DFT results

Within hybrid DFT (HSE06), neutral S on the In site (1-fold site) in In2SiS3 in P-1, triclinic (supercell of 36 atoms) is found to have a calculated widest gap in the density of states around E_F of 1.396 eV and a calculated occupied-unoccupied gap of 0.000 eV.
Within M06-SX, the neutral H interstitial in BeSe in P4/nmm, tetragonal (supercell of 64 atoms) is found to have a calculated widest gap in the density of states around E_F of 2.635 eV, a calculated occupied-unoccupied gap of 2.635 eV, a total magnetization of the cell of 1 μB and a largest local spin magnetic moment μ_spin of 0.324 μB. In the lab, undoped BeSe (F-43m) shows a band gap of 4.2 eV.
Within N12, InAgGeS4 in I-4, tetragonal is found to have a calculated widest gap in the density of states around E_F of 1.753 eV and a calculated occupied-unoccupied gap of 1.753 eV.
Within hybrid DFT (HSE06), Na on the Rb site in Bi3Mg4Rb in P4/mmm, tetragonal (1-in-4 replacement) is found to have a calculated widest gap in the density of states around E_F of 0.799 eV and a calculated occupied-unoccupied gap of 0.799 eV.
Within hybrid DFT (HSE06), MoMgF5 in C2/c, monoclinic (remark: not the ground state) is found to have a calculated widest gap in the density of states around E_F of 3.474 eV, a calculated occupied-unoccupied gap of 3.474 eV and a largest local spin magnetic moment μ_spin of 2.618 μB.
Fe on the Mg site in Mg2C3 in Pnnm, orthorhombic (1-in-16 replacement) was studied in DFT (r2SCAN), where its calculated widest gap in the density of states around E_F equals 0.709 eV and its calculated occupied-unoccupied gap equals 0.709 eV.
A neutral S-site vacancy (next to 1 Cr and 2 In) in a sheet of CrInS3 (supercell of 20 atoms) was studied in hybrid DFT (HSE06), where its calculated widest gap in the density of states around E_F equals 1.296 eV, its calculated occupied-unoccupied gap equals 1.296 eV, its total magnetization of the cell equals 12 μB and its largest local spin magnetic moment μ_spin equals 3.027 μB.
Within PBE0, stannite SnCdCu2S4 in I-42m, tetragonal (remark: doubtful) is found to have a calculated widest gap in the density of states around E_F of 1.697 eV. Experimentally, it has a band gap of 1.39 eV (tetragonal).
Within r2SCANh, a neutral H vacancy (site 2 of 2) in H2CuSeO5 in P-1 (36-atom cell) (remark: doubtful) is found to have a calculated widest gap in the density of states around E_F of 1.408 eV.
Within r2SCAN+D4, Zn4S2SeTe in P-4m2, tetragonal is found to have a calculated widest gap in the density of states around E_F of 1.617 eV and a calculated occupied-unoccupied gap of 1.617 eV.
Within hybrid DFT (HSE06), Al substituting for Cd in Cu2CdSnTe4 in I-42m (1 in 4) is found to have a calculated widest gap in the density of states around E_F of 0.253 eV and a calculated occupied-unoccupied gap of 0.000 eV.
Na5CuO2S in P4/mmm was studied in DD-r2SCANH, where its calculated widest gap in the density of states around E_F equals 4.431 eV and its calculated occupied-unoccupied gap equals 4.431 eV.
Within hybrid DFT (HSE06), Lu on the Ca site in CrCaF5 in C2/c, monoclinic (1-in-4 replacement) is found to have a calculated widest gap in the density of states around E_F of 2.951 eV, a calculated occupied-unoccupied gap of 0.259 eV, a total magnetization of the cell of 13 μB and a largest local spin magnetic moment μ_spin of 3.246 μB.
Mo substituting for Cu in CuBC4N4 in P-43m (1 in 4) was studied in DFT-PBEsol (remark: doubtful), where its calculated widest gap in the density of states around E_F equals 1.099 eV.
Ag on the Hg site (site 3 of 3) in ZnHg3CdS5 in Cm, monoclinic (1-in-9 replacement) was studied in hybrid DFT (HSE06), where its calculated widest gap in the density of states around E_F equals 0.899 eV and its calculated occupied-unoccupied gap equals 0.000 eV.
Na2KCsTe2 in P4mm, tetragonal was studied in DFT-PBEsol, where its calculated widest gap in the density of states around E_F equals 1.872 eV and its calculated occupied-unoccupied gap equals 1.872 eV.
Within DFT (LDA), La on the Sc site in a sheet of InScS3 (1-in-4 replacement) is found to have a calculated widest gap in the density of states around E_F of 1.782 eV and a calculated occupied-unoccupied gap of 1.782 eV.
Within hybrid DFT (HSE06), neutral Ga on the As site (site 1 of 3) in Al5GaAs4Sb2 in P2, monoclinic (supercell of 24 atoms) is found to have a calculated widest gap in the density of states around E_F of 0.305 eV and a calculated occupied-unoccupied gap of 0.000 eV.
A neutral Ge interstitial in VGeO4 in I-4 (30-atom cell) was studied in hybrid DFT (HSE06) (remark: doubtful), where its calculated widest gap in the density of states around E_F equals 2.362 eV.
Within DSH, a neutral In-site vacancy (site 4 of 4) in ordered InSe0.75S0.25 in R3m, rhombohedral (supercell of 32 atoms) (remark: doubtful: the moment doesn't fit the electron count, so bands are partly filled on this k-mesh) is found to have a calculated widest gap in the density of states around E_F of 1.124 eV, a calculated occupied-unoccupied gap of 0.000 eV, a total magnetization of the cell of 0.750 μB and a largest local spin magnetic moment μ_spin of 0.215 μB.
PtCs2H4 in P4_2/mnm, tetragonal was studied in DD-r2SCANH, where its calculated widest gap in the density of states around E_F equals 5.802 eV and its calculated occupied-unoccupied gap equals 5.802 eV.
Within GW (G₀W₀@r2SCAN), neutral Se on the S site (next to 3 Ge) in SnGeS2Se2 in P3m1, trigonal (supercell of 24 atoms) is found to have a calculated widest gap in the density of states around E_F of 0.832 eV and a calculated occupied-unoccupied gap of 0.832 eV.
Within TPSSh, Cd on the In site (next to 4 As) in In5As3S3 in Pm, monoclinic (1-in-15 replacement) (remark: doubtful) is found to have a calculated widest gap in the density of states around E_F of 0.601 eV, a total magnetization of the cell of 0.000 μB and a largest local spin magnetic moment μ_spin of 0.000 μB.
As substituting for Sb (next to 3 Al and 1 Ga) in GaAl3Sb4 in Pmm2 (1 in 16) was studied in rev-vdW-DF2, where its calculated widest gap in the density of states around E_F equals 0.745 eV and its calculated occupied-unoccupied gap equals 0.745 eV.
Within AM05, As substituting for O (next to 6 Sr) in BaSr3O4 in Pm-3m (1 in 16) is found to have a calculated widest gap in the density of states around E_F of 2.078 eV and a calculated occupied-unoccupied gap of 0.000 eV.
Within DFT (r2SCAN), a neutral Sn-site vacancy (site 3 of 3) in Sn3HfO8 in Cm, monoclinic (supercell of 36 atoms) (remark: doubtful) is found to have a calculated widest gap in the density of states around E_F of 1.815 eV.
Au substituting for Te in TeO3 in R-3c (12.5% Au) was studied in MS-B86bl, where its calculated widest gap in the density of states around E_F equals 1.387 eV and its calculated occupied-unoccupied gap equals 0.000 eV. When undoped TeO3 (R-3c) is measured, the band gap is 3.1 eV (reanalysis of a published diffuse reflectance spectrum).
Within B3LYP, Si on the B site in MnB2GeO6 in R-3, rhombohedral (1-in-8 replacement) (remark: doubtful) is found to have a calculated widest gap in the density of states around E_F of 1.848 eV.
Within DFT (r2SCAN), Cr on the Mo site in Mo2BaK2O8 in R-3m, rhombohedral (1-in-4 replacement) is found to have a calculated widest gap in the density of states around E_F of 3.218 eV and a calculated occupied-unoccupied gap of 3.218 eV.
Within hybrid DFT (HSE06), GaRbFr2F6 in Fm-3m, cubic is found to have a calculated widest gap in the density of states around E_F of 8.037 eV and a calculated occupied-unoccupied gap of 8.037 eV.
ordered Ga0.125Al0.875P in P3m1, trigonal was studied in B1WC, where its calculated widest gap in the density of states around E_F equals 2.573 eV and its calculated occupied-unoccupied gap equals 2.573 eV.
Within HSE06+D3(BJ), Bi on the Ga site (site 1 of 2) in gamma-GaSe in R3m, rhombohedral (1-in-14 replacement) is found to have a calculated widest gap in the density of states around E_F of 1.638 eV and a calculated occupied-unoccupied gap of 1.638 eV. In experiments on undoped GaSe (R3m), the band gap is 2.1 eV (Photoluminescence).